[DFT (PBEsol)] TaMoGa (I4mm): atomic volume = 15.9 Å^3/atom
[HISS+SOC] LuCuGa (P63/mmc): atomic volume = 18.3 Å^3/atom
[DFT (PBEsol)] In2Ge2ScGaS6 (C2, #5): atomic volume = 20.7 Å^3/atom
[hybrid DFT (HSE06)] Ni5Pd (R32): atomic volume = 12.3 Å^3/atom
[DFT (PBEsol)] NaCdPTe4 (I-4, #82): atomic volume = 36.3 Å^3/atom
[rev-vdW-DF2] Sr4PbTe5 (I4/m, #87): atomic volume = 36.9 Å^3/atom
[Tersoff (force field)] orthorhombic tridymite (SiO2) (C2221, #20), (001) biaxial strain, ε = -0.5%: atomic volume = 15.6 Å^3/atom; vs measured: unstrained SiO2 (C2221): volume 15.08 Å³/atom (diffraction)
[DFT (PBEsol)] CsRbNa2Zr2O6 (Amm2, #38): atomic volume = 17.0 Å^3/atom
[r2SCAN+D3(BJ)] Ba2SrSiO5 (I4/mcm): atomic volume = 15.9 Å^3/atom
[HISS] Zn2SnSiAs4 (I-42m, #121), under 1 GPa: atomic volume = 22.7 Å^3/atom
[Tersoff (force field)] GeSi5 (I-4m2, #119), uniaxially strained by -2.4% along [001]: atomic volume = 20.3 Å^3/atom
[hybrid DFT (HSE06)] K3Cu3P2 (R-3m, #166), under 4 GPa: atomic volume = 21.4 Å^3/atom; vs measured: K3Cu3P2 (R-3m) at ambient pressure: volume 23.53 Å³/atom (diffraction)